Computed values

Calculations on Bi₂Ge₂Te₅ in Cm with PBEsol (remark: doubtful: the gap is so narrow that the bands may be inverted) yield a hole effective mass (harmonic mean over directions) of 0.133 mₑ.
Calculations on fluorite-type scandium dihydride with PET-OMAD-S (machine-learned potential) yield a wavenumber of the lowest-lying optical phonon at the Brillouin zone centre (negative if imaginary) of 1045 cm⁻¹.
With LDA, we obtain for ordered MoS₀.₅Se₁.₅ in P3m1 (-0.75% biaxial strain in the (0001) plane) a ΔE vs. the undeformed cell of 1.732 meV atom⁻¹ and a mean in-plane stress (negative in compression) of -1.886 GPa.
With PBEsol, we obtain for MgO₄Ti₂ in Fd3̄m (at 5 GPa) an atomic volume of 10 Å^3/atom.
With r2SCAN, we obtain for scandium tantalate (ScTaO₄) in P4̄m2 a calculated E_gap of 3.0 eV.
With PBE, we obtain for Ti2CO6 in C222 (remark: doubtful) a hole effective mass (harmonic mean over directions) of 2.091 mₑ.
Calculations on NiPdPt₂Si₄ in Pm (at 20 GPa) with LDA yield a density of states within about 0.2 eV of the Fermi energy of 0.260 states/eV per atom.
Calculations on a 2D slab of MoSTe (+3% biaxial strain in its plane) with Stillinger-Weber (force field) yield a wavenumber of the lowest-lying optical phonon at the Brillouin zone centre (negative if imaginary) of 156.9 cm⁻¹.
With PBEsol, we obtain for BaCaO₄Ru in I4mm (-2% biaxial strain in the (001) plane) a density of states within about 0.2 eV of the Fermi energy of 0.445 states/eV per atom, a ΔE vs. the undeformed cell of 12.72 meV atom⁻¹ and a mean in-plane stress (negative in compression) of -7.924 GPa.
With MACE-MPA-0+D3(BJ) (machine-learned potential), we obtain for O₅Y₂Zr in C2/c (+2.25% biaxial strain in the (001) plane) a ΔE vs. the undeformed cell of 10.16 meV atom⁻¹ and a mean in-plane stress (negative in compression) of 4.944 GPa.
Calculations on As₄Mg₃Pd₃ in P4̄3m with MACE-MPA-0 (machine-learned potential) yield an atomic volume of 22 Å^3/atom.
Calculations on beta-manganese dioxide in P4₂/mnm (+2.25% uniaxial strain along [110], other dimensions held) with PBEsol yield a density of states within about 0.2 eV of the Fermi energy of 0.247 states/eV per atom, a maximum atom-resolved spin moment of 2.196 Bohr magnetons and a uniaxial stress (+ tensile, − compressive) of 10.74 GPa. Experiment gives unstrained MnO2 (rutile, P42/mnm) an ordered moment of 2.34 μB (for Mn, neutron scattering).
With MACE-MPA-0 (machine-learned potential), we obtain for AlO₆Sm₂Ti in P4/mmm (at 4.5 GPa) an atomic volume of 11 Å^3/atom.
With r2SCAN+D3(BJ), we obtain for HfSSe in P3m1 (+3% biaxial strain in the (0001) plane, other dimensions held) an average distance from each atom to its closest neighbor of 2.614 Å, a min. Se–1NN distance of 2.674 Å and a maximum first-shell bond length around selenium of 2.688 Å.
Calculations on AlRu₅Ta₂Ti₂ in Amm2 (-1% uniaxial strain along [001]) with r2SCAN yield an a of 3.112 Å, a b of 4.385 Å, a lattice parameter c of 21.59 Å, a mass per unit volume of 11.16 g/cm^3, an average distance from each atom to its closest neighbor of 2.633 Å and a min. Ru–1NN distance of 2.599 Å.
Calculations on a 2D slab of MoSSe with PBEsol yield an average two-dimensional elastic modulus E_2D of 124.5 N/m.
Calculations on V2O5 in I4/mmm with PBE yield an a of 4.976 Å, a lattice parameter c of 8.811 Å, a mass per unit volume of 2.769 g/cm^3 and an average distance from each atom to its closest neighbor of 1.791 Å. In experiments on V2O5 (Pmmn), the density is 3.357 g/cm³.
With r2SCAN+rVV10, we obtain for In₂LaNi in Cmmm (remark: doubtful: it includes the strain energy of another functional's geometry) an E_f of -0.5 eV/atom.
Calculations on 3C-silicon carbide (+2.4% uniaxial strain along [001], other dimensions held) with WC yield a hole effective mass (harmonic mean over directions) of 0.496 mₑ, a ΔE vs. the undeformed cell of 6.523 meV atom⁻¹ and a uniaxial stress (+ tensile, − compressive) of 9.266 GPa. Experimentally, unstrained SiC (3C, F-43m) has a hole mass of 0.45 m_e.
Calculations on CrMo₂N₄Nb in P2/m with PBEsol yield a magnetization M of 0.0 μB per atom.
With r2SCAN, we obtain for NiPS3 in C2/m a calculated E_gap of 1.4 eV. As measured, NiPS3 (C2/m) has an optical gap of 1.8 eV (roughly, the onset of absorption above weak d–d peaks, between 10 and 400 K, by spectroscopic ellipsometry, on a single crystal).
Calculations on CGe₂SnV₂ in I4̄m2 (on the lattice of SnSi2CGe2) with PBE yield a density of states within about 0.2 eV of the Fermi energy of 0.831 states/eV per atom.
Calculations on GaInO₃ in P6₃/mmc with r2SCANh yield a calculated direct band gap of 2.947 eV. In experiments on GaInO3 (β-Ga2O3 type, C2/m), the band gap is 3.3 eV (approximate).
With PBE+U, we obtain for MnNbO₆Sr₂ in I4/mmm a maximum atom-resolved spin moment of 3.780 Bohr magnetons.